DFT results

[hybrid DFT (HSE06)] CsCdCl2Br (P4/mmm), neutral Cs vacancy, 40-atom cell (remark: doubtful: the k-mesh, or the interpolation on it, may be too coarse): calculated widest gap near the Fermi level = 2.398 eV
[B3LYP] scheelite-type YVO4 (I41/a), W substituting for V, 1 in 4: calculated widest gap near the Fermi level = 3.103 eV, calculated gap between filled and empty levels = 0.000 eV, net spin moment of the cell = 1 μB, largest spin moment on one atom = 0.492 μB [measured: YVO4 (I41/amd): optical gap = 3.78 eV (at an unstated temperature, by optical absorption, on a single crystal)]
[GW (G₀W₀@r²SCAN)] MgCd5HgTe7 (P1): calculated widest gap near the Fermi level = 1.487 eV, calculated gap between filled and empty levels = 1.487 eV
[DFT (r2SCAN)] OsRuP4 (P2/m), Mn dopant on a Ru site, substitution level 1/8: calculated widest gap near the Fermi level = 0.418 eV, calculated gap between filled and empty levels = 0.418 eV
[hybrid DFT (HSE06)] MgMoF5 (C2/c), Sc dopant on a Mg site, substitution level 1/4 (remark: not the ground state): calculated widest gap near the Fermi level = 2.137 eV, net spin moment of the cell = 11 μB, largest spin moment on one atom = 1.866 μB
[DD-r²SCANH] Mg2Cd4SeTe5 (P3m1), neutral antisite Cd on the Te sublattice (site 2 of 5), cell size N_atoms = 48: calculated widest gap near the Fermi level = 0.962 eV
[hybrid DFT (HSE06)] Pb7S3Se3Te (P1), Ga substituting for Pb (site 2 of 7), 1 in 14: calculated widest gap near the Fermi level = 1.008 eV, calculated gap between filled and empty levels = 0.000 eV
[HSE12s+SOC] ReSeTe, sheet: calculated widest gap near the Fermi level = 1.509 eV, calculated gap between filled and empty levels = 1.509 eV
[hybrid DFT (HSE06)] Pb5SnTe6 (P2/m): calculated widest gap near the Fermi level = 0.887 eV, calculated gap between filled and empty levels = 0.887 eV
[r²SCAN+D4] CsAuCdSe2 (C2/m): calculated widest gap near the Fermi level = 2.249 eV, calculated gap between filled and empty levels = 2.249 eV
[DD-RSH-CAM] Mg3Cd3SSe5 (Cm): calculated widest gap near the Fermi level = 3.190 eV, calculated gap between filled and empty levels = 3.190 eV
[r²SCAN+D3(BJ)] NaCdSb (P4/nmm), neutral Cd vacancy defect, cell size N_atoms = 24: calculated widest gap near the Fermi level = 0.576 eV, calculated gap between filled and empty levels = 0.000 eV
[DFT (r2SCAN)] CdI2, 2D sheet: calculated widest gap near the Fermi level = 2.947 eV, calculated gap between filled and empty levels = 2.947 eV
[DFT (r2SCAN)] Ba4N2FBr (R-3m), As substituting for N, 1 in 8: calculated widest gap near the Fermi level = 1.156 eV, calculated gap between filled and empty levels = 1.156 eV
[DD-r²SCANH] Mg2CdHgSe4 (I-42m): calculated widest gap near the Fermi level = 2.416 eV, calculated gap between filled and empty levels = 2.416 eV
[WC] Sr3PbTe4 (P4/mmm): calculated widest gap near the Fermi level = 1.365 eV, calculated gap between filled and empty levels = 1.365 eV
[hybrid DFT (HSE06)] Rb2NaLiTe2 (P-4m2), neutral Li vacancy defect, cell size N_atoms = 24: calculated widest gap near the Fermi level = 2.679 eV, calculated gap between filled and empty levels = 0.000 eV, net spin moment of the cell = 1 μB, largest spin moment on one atom = 0.161 μB
[SCAN0] Cs2MoOBr5 (I4mm), F dopant on an O site, substitution level 1/4 (remark: doubtful: the run may have ended in a false, metastable or unconverged electronic or spin state): calculated widest gap near the Fermi level = 2.535 eV, calculated gap between filled and empty levels = 2.535 eV, largest spin moment on one atom = 1.768 μB
[r²SCAN50] eulytine (Bi4Si3O12), Sb dopant on a Bi site, substitution level 1/8: calculated widest gap near the Fermi level = 8.243 eV, calculated gap between filled and empty levels = 8.243 eV [measured: undoped Bi4Si3O12 (I-43d): optical gap = 4.35 eV (single crystal, transmission cut-off wavelength)]
[r²SCANh] GeS2O8 (C2/m): calculated widest gap near the Fermi level = 5.461 eV, calculated gap between filled and empty levels = 5.461 eV
[HSEsol] InSbSeTe2, 2D sheet: calculated widest gap near the Fermi level = 0.987 eV, calculated gap between filled and empty levels = 0.987 eV
[LC-ωPBE] Mg3ZnSn2O8 (Imm2), neutral Sn vacancy, 28-atom cell (remark: doubtful: the run may have ended in a false, metastable or unconverged electronic or spin state): calculated widest gap near the Fermi level = 1.280 eV, calculated gap between filled and empty levels = 0.000 eV
[DD-RSH-CAM] WMo3S7Te (Pm): calculated widest gap near the Fermi level = 1.141 eV, calculated gap between filled and empty levels = 1.141 eV
[hybrid DFT (HSE06)] Ga2Se2Te (I4_1md), Pb dopant on a Ga site, substitution level 1/12: calculated widest gap near the Fermi level = 1.101 eV, calculated gap between filled and empty levels = 0.663 eV, net spin moment of the cell = 1 μB, largest spin moment on one atom = 0.360 μB